Computed values

Formula  Space group  System  Theory  Cell volume per atom [Å3/atom]  experiment
wurtzite CdSe  P63mc  -1% biaxial strain in the (10-10) plane  DFT-PBEsol  27.9  unstrained CdSe (P63mc): volume 28.05 Å³/atom (diffraction)
F6GeHg  R-3  -  DFT (LDA)  12.6  -
Al4P2AsSb  Amm2  -0.75% biaxial strain in the (001) plane  GFN1-xTB (tight binding)  22.1  -
CuNi2PdSc4  R-3m  -  PET-OMAD-S (machine-learned potential)  16.1  -